DFT (r2SCAN) gives Rb2PtI6 [Fm-3m] (+3% biaxial strain in the (001) plane, other dimensions held) (remark: without LO-TO splitting) a highest phonon wavenumber at q = 0 (without LO–TO splitting) of 175 cm^-1.
PET-OMat-S (machine-learned potential) predicts that trigonal InAlNSb [P3m1, No. 156] (+2% axial strain in the [0001] direction) (remark: without LO-TO splitting) has a highest phonon wavenumber at q = 0 (without LO–TO splitting) of 627 cm^-1.
rev-vdW-DF2 gives orthorhombic BN (boron nitride) [Fmm2, No. 42] (P = 1 GPa) (remark: without LO-TO splitting) a highest phonon wavenumber at q = 0 (without LO–TO splitting) of 1347 cm^-1. In the lab, BN (hexagonal, AA' stacking, P63/mmc) at ambient pressure shows a highest zone-centre phonon of 1366 cm⁻¹ (Raman spectroscopy).
DFT-PBEsol gives ThAu2Al2 [P4/nmm] (+0.75% biaxial strain in the (110) plane) (remark: without LO-TO splitting) a highest phonon wavenumber at q = 0 (without LO–TO splitting) of 342 cm^-1.
DFT-PBEsol gives cubic CoCuAl [F-43m, No. 216] (remark: without LO-TO splitting) a highest phonon wavenumber at q = 0 (without LO–TO splitting) of 316 cm^-1.
SevenNet-0+D3(BJ) (machine-learned potential) predicts that trigonal Zn2NCl [P3m1, No. 156] (+3% equibiaxial strain in (0001), other strain components zero) (remark: without LO-TO splitting) has a highest phonon wavenumber at q = 0 (without LO–TO splitting) of 543 cm^-1.
SevenNet-0 (machine-learned potential) gives tetragonal MgLaTiO4 [I4mm, No. 107] (remark: without LO-TO splitting) a highest phonon wavenumber at q = 0 (without LO–TO splitting) of 748 cm^-1.
PET-OMat-S (machine-learned potential) predicts that Sb2GaP2As [Cm] (remark: without LO-TO splitting) has a highest phonon wavenumber at q = 0 (without LO–TO splitting) of 351 cm^-1.
DFT (LDA) gives CoAl2 [I4/mmm] (remark: without LO-TO splitting) a highest phonon wavenumber at q = 0 (without LO–TO splitting) of 476 cm^-1.
EAM (force field) gives monoclinic Ti2MoFe [P2/m, No. 10] (remark: doubtful: it relaxed to a cell whose proportions differ from the given one's by over 8%; without LO-TO splitting) a highest phonon wavenumber at q = 0 (without LO–TO splitting) of 346 cm^-1.
PBE+D3 gives trigonal InGaP2 [P3m1, No. 156] (+0.8% biaxial strain parallel to (0001)) (remark: without LO-TO splitting) a highest phonon wavenumber at q = 0 (without LO–TO splitting) of 347 cm^-1. When unstrained InGaP2 (alloy, F-43m) is measured, the highest zone-centre phonon is 372 cm⁻¹ (infrared transmission).
PET-MAD-S 1.6 (machine-learned potential) gives cubic indium(III) phosphide [F-43m, No. 216] (shear strain of +2.4% between the [110] and [001] directions) (remark: without LO-TO splitting) a highest phonon wavenumber at q = 0 (without LO–TO splitting) of 295 cm^-1. As measured, unstrained InP (zinc blende (B3), F-43m) has a highest zone-centre phonon of 306.9 cm⁻¹ (confocal micro-Raman).